First-principles data

M-type lutetium tantalate (space group C2/c) by r²SCAN → ion-clamped dielectric constant 4.41, lowest zone-center optical phonon frequency 103 cm-1, maximum zone-center phonon frequency with LO-TO splitting 832 cm-1 [measured: LuTaO4 (M'-type fergusonite, P2/a, P2/c): electronic permittivity 4.18 (ceramic, 300 K, infrared reflectivity fit)]